Simulation summary

compound, symmetry, system, functional, remark, result, observed
PdNiZn2, Pmmm, "substitutional Cd on the Pd site (CdPd), sublattice concentration 1/8", PET-OMat-S (machine-learned potential), -, energy of substitution 1.49 eV, -
LaRu2Al2B, P4/mmm, "substitutional Cu on the Ru site (CuRu), sublattice concentration 1/8", LAK, -, mean density of states in a window of roughly ±0.4 eV centred on EF 0.418 states/eV per atom, -
WS2, -, "neutral S-on-W antisite defect (SW) in a sheet, calculated in a cell of 36 atoms", HSE06, doubtful, computed largest spacing between adjacent energy levels near the Fermi level 0.874 eV, -
K2SbNbO6, Pmm2, "neutral vacancy on the Sb sublattice (VSb), calculated in a cell of 40 atoms", PBEsol, -, computed occupied-unoccupied gap 0.000 eV, -
In6As5Sb, P3m1, "substitutional S on the As site (SAs) (site 1 of 5), sublattice concentration 1/15", PBEsol, -, computed occupied-unoccupied gap 0.000 eV, -
TaV, P21/m, "(100) surface, 8.3 Å film", PBE, -, mean density of states in a window of roughly ±0.2 eV centred on EF 1.631 states/eV per atom, -
ordered In0.5Ga0.25Al0.25N(11-20) slab, P3m1, 6.7 Å thick layer, PBE, -, computed smallest direct gap 0.981 eV, -
YSc2N3, Immm, "(010) surface, 7.0 Å film", PBE, -, CBM depth below vacuum 3.13 eV, -
Fe5Co4Ni(110) slab, P4/mmm, 5.9 Å thick layer, PET-OMat-S (machine-learned potential), -, E_surf 2.21 J/m^2, -
FeCSe3, R-3c, -, PBEsol, -, mean density of states in a window of roughly ±0.4 eV centred on EF 0.530 states/eV per atom; spin polarization P close to the Fermi level 9.14 %; largest atomic spin magnetic moment 1.378 Bohr magnetons, -
CoNi3, I4/mmm, "(100) surface, 5.2 Å film", PET-OMat-S (machine-learned potential), -, E_surf 2.50 J/m^2, -
skutterudite RhSb3, -, -, LDA, -, volume per atom 24.3 Å3/atom, volume 24.59 Å³/atom (diffraction)
TlI(001) slab, Fm-3m, 14.2 Å thick layer, PBE, -, E_surf 0.06 J/m^2, -
ordered Sn0.2Ge0.8Se0.2Te0.8, Cm, "substitutional P on the Te site (PTe) (site 1 of 4), sublattice concentration 1/12", LDA, doubtful: it includes the strain energy of another functional's geometry, energy of substitution 0.67 eV, -
W14TaMo, I-42m, -, GFN1-xTB (tight binding), -, volume per atom 17.5 Å3/atom, -
hexagonal GaN, -, "neutral vacancy on the Ga sublattice (VGa), calculated in a cell of 36 atoms", PBE+D3(BJ), -, largest atomic spin magnetic moment 0.594 Bohr magnetons, -
Ga3PAsSb, P3m1, -, PBEsol, -, formation energy from the elements -0.22 eV atom⁻¹, -
zinc-blende AlAs, F-43m, "Sb substituting for As, 1 in 16", PBE, -, energy of substitution 0.82 eV, -
Hf2TiC3, Immm, "(001) surface, 19.1 Å film", PET-OMat-S (machine-learned potential), -, E_surf 3.13 J/m^2, -
ordered SnS1.25Se0.75, Cm, "nanosheet, 1-layer-thick film", PBE+D3(BJ), -, computed smallest direct gap 0.989 eV, "bulk SnS1.25Se0.75 (alloy, P-3m1): optical gap 1.71 eV (300 K, piezoreflectance)"
NaCl-type RbH, -, -, B3LYP, -, computed electronic band gap 4.41 eV, "optical gap 4.91 eV (at an unstated temperature, by optical transmission)"
SnWO4, I41md, -, LAK, -, mean density of states in a window of roughly ±0.4 eV centred on EF 0.504 states/eV per atom, -
ScTaN2, P63/mmc, "substitutional O on the N site (ON), sublattice concentration 1/16", r²SCAN, -, mean density of states in a window of roughly ±0.4 eV centred on EF 0.219 states/eV per atom, -
ordered Mg0.5Cd0.5Se0.75Te0.25(11-20) slab, P3m1, 11.0 Å thick layer, PET-MAD-S 1.6 (machine-learned potential), -, E_surf 0.35 J/m^2, -
InAlGaAs3(110) slab, C2221, 11.0 Å thick layer, r²SCAN, -, CBM depth below vacuum 4.22 eV, -
Ga2O3, -, "(0001) surface slab, roughly 9 Å in thickness, outermost Ga sites occupied by Y", HSE06@PBE, -, CBM depth below vacuum 0.98 eV, -
L11 NiCu, R-3m, "(10-10) surface, 5.7 Å film", MEAM (force field), -, E_surf 1.59 J/m^2, -
YScIn2N4, Cm, -, SevenNet-0 (machine-learned potential), -, lowest zone-center optical phonon frequency (negative if imaginary) 107.8 cm⁻¹, -
Na2Au2PbGe, Cm, "neutral vacancy on the Na sublattice (VNa) (site 2 of 2), calculated in a cell of 24 atoms", r²SCAN, -, mean density of states in a window of roughly ±0.4 eV centred on EF 0.310 states/eV per atom, -
PdNiBi2, P-3m1, "(10-10) surface, 14.7 Å film", PBE, -, E_surf 0.64 J/m^2, -
Ge5C3, Cm, "(010) surface, 6.7 Å film", rev-vdW-DF2, doubtful: it includes the strain energy of another functional's geometry, E_surf 0.39 J/m^2, -
InGaCuO4, R3m, -, HSE03, -, largest atomic spin magnetic moment 0.772 Bohr magnetons, -